- B4N3Sb (P-6m2, no. 187): PBE+D3(BJ) lowest Γ-point phonon frequency excluding acoustic modes (imaginary reported as negative) -600.2 cm⁻¹
- SnMg6S4Te3 (Immm, no. 71), -0.5% biaxial strain in the (001) plane: PET-OMAD-S+D3(BJ) (machine-learned potential) V/N 21 Å³/atom
- Ru2Cu3LiS6 (C2/m, no. 12): AM05 (remark: doubtful: it includes the strain energy of another functional's geometry) formation energy -0.2 eV/atom
- fresnoite (TiBa2Si2O8), +1.5% biaxial strain in the (001) plane: GGA-PBE E_strain 4.384 meV atom⁻¹, direction-averaged in-plane stress σ_ip (positive for tension) 3.237 GPa
- SnAlCu3Ag3 (Pm, no. 6): PBE+D3(BJ) calculated VBM–CBM gap 0.0 eV
- GeSi3 (R3m), at 1 GPa: GGA-PBEsol change in cell volume -1.103 %
- Ru3Ta (R-3m, no. 166): GGA-PBEsol density of states within about 0.4 eV of the Fermi energy 1.115 states/eV per atom
- Au2Pb (Fd-3m), +3.6% biaxial strain in the (110) plane: LDA lowest Γ-point phonon frequency excluding acoustic modes (imaginary reported as negative) -29.11 cm⁻¹
- Hg2PBr (P3m1, no. 156): MACE-MPA-0 (machine-learned potential) formation energy 0.0 eV/atom
- Pb4S2SeTe (Pm, no. 6): rev-vdW-DF2 (remark: doubtful) electron band mass 0.45 m_0
- Cu4As2S (P4/mmm, no. 123): PET-OMat-S (machine-learned potential) V/N 17 Å³/atom
- Ga2SeS, atomically thin sheet, +1.5% biaxial strain in its plane: GGA-PBEsol mean nearest-neighbour (NN) spacing 2.419 Å, thickness between the outermost atoms 4.676 Å, d_min(Ga–first shell) 2.385 Å, distance from Ga to its farthest first-shell neighbor 2.461 Å
- Al3AgCo2 (Cm, no. 8), at 3 GPa: GGA-PBE V/N 13 Å³/atom
- SnCaCs2Br6 (P4/mmm, no. 123), at 2 GPa: GGA-PBE calculated VBM–CBM gap 1.0 eV
- 1T-tin disulfide, +5.4% shear strain between [1-100] and [0001]: PET-OMat-S+D3(BJ) (machine-learned potential) (remark: without LO-TO splitting) ω_max(Γ) 338 cm⁻¹; vs expt.: unstrained SnS2 (P-3m1): highest zone-centre phonon 339 cm⁻¹ (single crystal, room-temperature far-infrared reflectivity)
- ScAl4BN6 (P3m1): GGA-PBE calculated VBM–CBM gap 2.6 eV
- Ti7VRb3O17 (Cm, no. 8): PBE+U formation energy -3.2 eV/atom
- Ag7In5 (Imm2): PET-OMat-S (machine-learned potential) G_Hill 9.09 GPa, VRH-averaged elastic modulus E 26.03 GPa, Poisson's ratio ν_H in the Hill approximation 0.432, longitudinal wave speed c_L in a polycrystal 2.907 km s⁻¹, v_t (polycrystal) 1.005 km s⁻¹, Debye temperature (elastic) 124.4 K
- Ga3In4P3Sb4 (Cm, no. 8), at 1.5 GPa: PET-MAD-S 1.6 (machine-learned potential) V/N 27 Å³/atom
- GaInO3 (R32, no. 155): LDA calculated minimum vertical band gap 1.708 eV; vs expt.: GaInO3 (β-Ga2O3 type, C2/m): band gap 3.3 eV (approximate)
- MoTi3N2 (Imm2, no. 44), -1% biaxial strain in the (100) plane: r²SCAN distance from Ti to its farthest first-shell neighbor 2.109 Å, strain component in the direction normal to (100) 0.984 %
- spinel magnesium gallate (Fd-3m, no. 227): GGA-PBE (remark: doubtful) direction-averaged hole mass m_h (harmonic mean) 1.475 m_0
- VNb2TaO10 (Pm, no. 6): GLLB-SC (remark: doubtful) electron band mass 3.02 m_0
- L12 AuCu3 (Pm-3m): revPBE density of states within about 0.2 eV of the Fermi energy 0.273 states/eV per atom, G_Hill 46.81 GPa, VRH-averaged elastic modulus E 126.9 GPa, second-order elastic constant C11 175.4 GPa, second-order elastic constant C12 132.3 GPa, second-order elastic constant C44 78.16 GPa; vs expt.: C11 187 GPa (L1_2, single crystal, 298 K), C12 138.3 GPa (fcc, single crystal, ordered), C44 68 GPa (L1_2, single crystal, 298 K); AuCu3 (fcc, Fm-3m): Young's modulus 114.74 GPa (polycrystal)